First-principles data

diamond-cubic Ge, at 1.5 GPa by PBE+rVV10L => shear modulus (Hill average) 44.41 GPa, Young's modulus (Hill average) 109.6 GPa, elastic constant C11 112.0 GPa, elastic constant C12 46.87 GPa, elastic constant C44 54.65 GPa, Poisson's ratio (Hill average) 0.234 [observed: Ge (Fd-3m) at ambient pressure: shear modulus 56.46 GPa, Young's modulus 138 GPa, C11 128.4 GPa (single crystal), Poisson's ratio 0.28; Ge (diamond, Fd-3m) at ambient pressure: C12 48.3 GPa (300 K), C44 66.799 GPa (single crystal, 298 K)]
rutile SnO2 [P42/mnm, No. 136], -2% biaxial strain in the (110) plane by DFT-r2SCAN => volume 11.7 Å³ per atom [observed: unstrained SnO2 (P42/mnm): volume 11.91 Å³/atom (diffraction)]
HfZrGe2O8 [I-4], +3% biaxial strain in the (100) plane by MACE-MPA-0 (machine-learned potential) => energy relative to the unstrained cell 20.09 meV/atom, mean in-plane stress, positive in tension 9.526 GPa
MnCoPtNi5 [Immm, No. 71] by PET-OMat-S (machine-learned potential) => lowest optical phonon at the zone centre (negative if imaginary) 87.53 cm⁻¹
beta-Si3N4 by vdW-DF-cx => hole mass (harmonic mean over directions) 0.991 m_e
ZrSiO4 [Imm2, No. 44] by DFT-PBEsol => volume 23.9 Å³ per atom [observed: ZrSiO4 (I41/amd): volume 10.90 Å³/atom (diffraction)]
KNbO3 [Pm-3m], +1% biaxial strain in the (001) plane by LAK => calculated band gap 1.95 eV
Pb2Si3CGe4 [R3m, No. 160] by AM05 => density of states within about 0.2 eV of the Fermi level 0.227 states/eV per atom
BN [P63/mmc, No. 194], +1% biaxial strain in the (0001) plane by rVV10 => lattice constant a 2.541 Å, density 2.200 g/cm³, mean distance to the nearest neighbour 1.467 Å, shortest distance from B to its first shell of neighbours 1.467 Å, longest distance from B to its first shell of neighbours 1.467 Å, strain normal to the (0001) plane 0.167 % [observed: unstrained BN (hexagonal (h-BN), P63/mmc): a = 2.504, c = 6.666 Å; unstrained BN (hexagonal, P63/mmc): density 2.2 g/cm³]
TaSi3C4 [P3m1, No. 156] by GFN1-xTB (tight binding) => lowest optical phonon at the zone centre (negative if imaginary) 61.74 cm⁻¹
NaTlSb2Se4 [C2/m, No. 12], -1% uniaxial strain along [001] by GLLB-SC => calculated band gap 0.80 eV
wurtzite BP, +3% uniaxial strain along [11-20] by DFT-PBE => mean transverse strain -0.268 %